DFT results

With r2SCAN+rVV10, we obtain for Pt2In3 (P-3m1, No. 164) a magnetic moment per atom of 0.00 μB per atom.

Calculations on Ti3CO (Imm2, No. 44) with r2SCAN yield a magnetic moment per atom of 0.00 μB per atom.

With r2SCAN, we obtain for Fe3Sn (Pm-3m) a magnetic moment per atom of 1.98 μB per atom. Measurements on Fe3Sn (P63/mmc) find a saturation moment per atom of 1.7 μB (single crystal, 2 K, SQUID magnetometry).

Calculations on GaSn8Ge (I-4) with r2SCAN yield a magnetic moment per atom of 0.00 μB per atom.

Calculations on Li2NiRuAs2 (Pmc21, No. 26) with r2SCAN yield a magnetic moment per atom of 0.00 μB per atom.

With r2SCAN+U, we obtain for Li2MnBr4 (Cmmm, No. 65) a magnetic moment per atom of 0.00 μB per atom.

Calculations on ScFe2Ir5 (I4/mmm, No. 139) with r2SCAN yield a magnetic moment per atom of 0.00 μB per atom.

With r2SCAN+rVV10, we obtain for Li2BaGeS4 (I-42m) a magnetic moment per atom of 0.00 μB per atom.

Calculations on Zr2CdC (P63/mmc) with r2SCAN yield a magnetic moment per atom of 0.00 μB per atom.

With r2SCAN+rVV10, we obtain for Cs3Tl5 (P4/mmm, No. 123) a magnetic moment per atom of 0.00 μB per atom.

Calculations on CsBr4Cl (Cmcm) with r2SCAN+rVV10 yield a magnetic moment per atom of 0.00 μB per atom.

With r2SCAN, we obtain for Li6B3Sb (C2/m, No. 12) a magnetic moment per atom of 0.00 μB per atom.

Calculations on LuScMg3Cd3 (Pmm2, No. 25) with r2SCAN yield a magnetic moment per atom of 0.00 μB per atom.

With r2SCAN+rVV10, we obtain for BaRhPbBi (Cmcm, No. 63) a magnetic moment per atom of 0.00 μB per atom.

Calculations on RbIn4BrCl4 (P4) with r2SCAN+rVV10 yield a magnetic moment per atom of 0.00 μB per atom.

Calculations on La2TeI2 (P-3m1, No. 164) with r2SCAN+rVV10 yield a magnetic moment per atom of 0.00 μB per atom.